First-principles data

formula  space group  system  observed  theory  remark  result
diamond cubic elemental silicon  -  -  shear modulus 64 GPa (300 K), Young's modulus 160 GPa (diamond), C11 166 GPa (single crystal, 300 K), C12 63.9 GPa (diamond cubic, single crystal, 300 K, picosecond acoustics phonon imaging), C44 80 GPa (cubic)  Tersoff (force field)  -  GH 51.68 GPa; E_VRH 131.8 GPa; elastic tensor component C11 142.5 GPa; elastic tensor component C12 75.38 GPa; elastic tensor component C44 69.02 GPa
InGaAsP  P-4m2, #115  2 + 2 superlattice  -  GGA-PBEsol  -  atomic volume 24.3 Å3/atom
LaPt2AlSi  P4/nmm, #129  -  -  MACE-MPA-0 (machine-learned potential)  -  atomic volume 19.2 Å3/atom
Al2SbAs  Pca2_1, #29  2 + 2 superlattice  -  GGA-PBE  -  atomic volume 26.6 Å3/atom
PtSeTe  -  sheet, two layers, turned 180°, Te over Te  -  GGA-PBE  doubtful  electron affinity (EA) 4.96 eV
NaLiTaNbO6  R3  1 + 1 superlattice  -  GGA-PBEsol  -  hole effective mass (harmonic mean over directions) 2.540 m_e
Ag2Cu2NiPdSn2  Pm, #6  3 + 3 superlattice  -  GGA-PBEsol  -  atomic volume 15.3 Å3/atom
CoPt  P4/mmm  3 + 3 superlattice  -  GGA-PBE  -  atomic volume 13.5 Å3/atom
BiSbSeTe2  -  isolated sheet, two layers, parallel, Te over Sb  -  r2SCAN+rVV10  doubtful  electron affinity (EA) 4.33 eV
BiSbSTe2  -  sheet, two layers, parallel, Te over Sb  -  PBE+D3  doubtful  electron affinity (EA) 4.32 eV
Zr2HfTaGe4  Pmmm, #47  2 + 2 superlattice  -  GGA-PBE  -  average DOS within approximately ±0.4 eV of the Fermi level 0.480 states/eV per atom
ferroelectric lithium metatantalate  -  -  -  RPBE  doubtful  hole effective mass (harmonic mean over directions) 1.891 m_e